| formula | space group | case | measured | theory | remark | calculated bandgap [eV] |
|---|---|---|---|---|---|---|
| pyrite-type platinum diantimonide | - | single point on the r2SCAN geometry | band gap = 0.1 eV | hybrid DFT (HSE06) | - | 0.05 |
| AlSb | F-43m | - | band gap = 1.6 eV (300 K) | r2SCAN0 | - | 2.53 |
| Cs3Nb2AsSe11 | Cc | at the r2SCAN+rVV10 geometry | - | DD-r2SCANH with spin-orbit coupling | - | 2.26 |
| corundum-type Mg4Ta2O9 | - | single point on the r2SCAN geometry | - | hybrid DFT (HSE06) | - | 5.96 |
| rock salt calcium sulfide | - | - | band gap = 4.43 eV (NaCl type, single crystal, 2 K, indirect, X conduction band to Γ valence band) | r2SCANh | - | 3.43 |
| phenakite-type lithium molybdate | - | - | - | r2SCAN0 | - | 7.22 |
| Tl2TeI6 | P21/c | on the r2SCAN+rVV10 structure | optical gap = 1.47 eV (optical) | G0W0 from PBE | - | 2.31 |
| bismuth telluroiodide (BiTeI) | P3m1 | at the r2SCAN+rVV10 geometry | optical gap = 0.39 eV (295 K, absorption) | G0W0 from PBE | - | 1.71 |
| CsAg5Te3 | P42/mnm | on the r2SCAN+rVV10 structure | - | PBE0 | - | 1.15 |
| Ba3Bi2TeO9 | P-3c1 | on the r2SCAN structure | - | G0W0 from PBE | - | 3.41 |
| thallium selenoiodide (Tl6SeI4) | P4/mnc | - | band gap = 1.86 eV | PBE0 | - | 2.86 |
| Nd10OSe14 | I41/acd | on the r2SCAN+rVV10 structure | - | HLE17 | 4f levels left out | 1.85 |
| Cs3Cu2I5 | Pnma | at the r2SCAN+rVV10 geometry | optical gap = 4.25 eV (as the lowest-energy peak, at 10 K, by photoluminescence excitation spectroscopy, on a single crystal) | LC-ωPBE | - | 8.65 |
| palladium(II) selenide (PdSe) | P42/mbc | single point on the r2SCAN geometry | PdSe (P42/m): band gap = 0.2 eV (thermal gap) | r2SCAN0 | - | 1.64 |
| yellow indium(I) chloride | - | at the r2SCAN+rVV10 geometry | - | LC-ωPBE | - | 6.77 |
| α-tin monosulfide | Pnma | - | band gap = 1.07 eV (orthorhombic, ceramic) | HSE06+D3 | - | 0.93 |